At the N12 level, Rb2CaMgAs2 in P-4m2 (remark: doubtful) shows a hole mass (harmonic mean over directions) of 1.635 m_e. According to SevenNet-0 (machine-learned potential), In3Al2P4Sb in Imm2 (uniaxial strain ∥ [100]: +0.8%) (remark: without LO-TO splitting) has a highest zone-center phonon of 370 cm⁻¹. At the DD-r2SCANH level, Cs4Cu4Te3Se in Cm (-4.5% uniaxial strain along [100]) shows a theoretical smallest direct gap of 3.334 eV. According to DFT-HSE06, phi-AgIn2 (under biaxial strain of -1% in the (001) plane) (remark: doubtful: the k-mesh, or the interpolation on it, may be too coarse) has an energy relative to the unstrained cell of 0.827 meV/atom. At the r2SCAN+D3(BJ) level, TiSTe in P-6m2 (at 4.5 GPa) shows a lattice constant a of 3.407 Å, a lattice constant c of 12.41 Å, a density of 5.523 g/cm³, a mean distance to the nearest neighbour of 2.583 Å, a shortest distance from S to its first shell of neighbours of 2.448 Å and a longest distance from S to its first shell of neighbours of 2.448 Å. According to DFT-r2SCAN, NbNi2 in P6/mmm (remark: without LO-TO splitting) has a highest zone-center phonon of 272 cm⁻¹. At the v2-sregTM level, GeHfO3 in R3m shows a hole mass (harmonic mean over directions) of 1.444 m_e. At the rSCAN level, CaPtAl in P-62m shows a density of states within about 0.2 eV of the Fermi level of 0.400 states/eV per atom. According to PET-MAD-S 1.6 (machine-learned potential), LaPdSi in P-6m2 (+2.4% uniaxial strain along [1-100]) has a volume of 22.4 Å³ per atom. At the DFT-r2SCAN level, BaSrMg2Ge2 in P4mm shows a lattice constant a of 4.618 Å, a lattice constant c of 7.757 Å, a density of 4.205 g/cm³, a mean distance to the nearest neighbour of 3.021 Å and a mean distance from Ge to its 4 nearest neighbours of 2.831 Å. At the PET-MAD-S 1.6 (machine-learned potential) level, Ti3Nb3Al2C4 in P-3m1 shows a bulk modulus of 176 GPa. At the HSE06+D3(BJ) level, NbMoSSe3 in P3m1 shows a lowest optical phonon at the zone centre (negative if imaginary) of 32.82 cm⁻¹. At the HISS level, ZnGe in Cm shows a density of states within about 0.2 eV of the Fermi level of 0.258 states/eV per atom. According to DFT-PBEsol, Hg2SSe in P-4m2 has an energy relative to the I-42d structure of 3.26 meV/atom. According to EAM (force field), γ-TiCu (under biaxial strain of +1.2% in the (100) plane) has a lowest optical phonon at the zone centre (negative if imaginary) of 161.7 cm⁻¹. At the PET-OMAD-S (machine-learned potential) level, CaSiAs2 in I-42d (remark: doubtful: the cell is unstable against strain in DFT) shows an elastic constant C11 of 118.4 GPa, an elastic constant C12 of 51.39 GPa, an elastic constant C13 of 35.02 GPa, an elastic constant C33 of 37.64 GPa and an elastic constant C44 of 11.36 GPa. At the DFT-PBEsol level, MnFeNiGa in F-43m shows a bulk modulus of 209 GPa. At the DFT-PBEsol level, Ba2La2InGa3Al4 in I4mm (in the Ba2Sr2InGa3Al4 lattice) (remark: without LO-TO splitting) shows a highest zone-center phonon of 263 cm⁻¹. According to DFT-HSE06, HfTa2WO10 in P4mm has a theoretical band gap of 3.01 eV. According to mTASK, BaZnOTe in P3m1 has a hole mass (harmonic mean over directions) of 0.342 m_e. At the OFR2 level, AlZrCN in R3m shows a formation energy of -0.93 eV per atom. According to DFT-r2SCAN, GeSi2 in I41/amd (under 0.5 GPa pressure) has a lattice constant a of 3.889 Å, a lattice constant c of 16.48 Å, a density of 3.433 g/cm³, a mean distance to the nearest neighbour of 2.368 Å, a shortest distance from Ge to its first shell of neighbours of 2.393 Å and a longest distance from Ge to its first shell of neighbours of 2.393 Å. According to DFT (LDA), cesium tellurate in I4/mmm has an electron effective mass of 0.71 electron masses. According to MS-B86bl, HfNiGe in P63mc has a volume of 15.3 Å³ per atom. According to DFT-r2SCAN, GaAl2Sb3 in P31m has a volume of 29.3 Å³ per atom. At the DFT (LDA) level, YScV2O8 in I-4m2 (remark: doubtful: it includes the strain energy of another functional's geometry) shows a formation energy of -3.27 eV per atom. According to DFT-r2SCAN, RbKAgSb in Ama2 has a mean electronic relative permittivity of 6.250 and a long-wavelength refractive index (mean over directions) of 2.500. According to DFT-r2SCAN, δ-yttrium dihydride in Fm-3m has a volume of 11.7 Å³ per atom. In the lab, it shows a volume of 12.02 Å³/atom (diffraction). At the DFT-PBEsol level, LaPdSb in F-43m (remark: without LO-TO splitting) shows a highest zone-center phonon of 148 cm⁻¹. At the DFT-HSE06 level, SrZrAs2O8 in C2/m shows a theoretical band gap of 5.43 eV. At the DFT-r2SCAN level, rock-salt cadmium selenide (under biaxial strain of +2.4% in the (110) plane) shows a density of states within about 0.2 eV of the Fermi level of 0.114 states/eV per atom, an energy relative to the unstrained cell of 9.462 meV/atom and a mean in-plane stress, positive in tension of 2.676 GPa. According to MS2, zinc-blende GaAs in F-43m has a volume of 23.0 Å³ per atom. When it is measured, the volume is 22.59 Å³/atom (diffraction).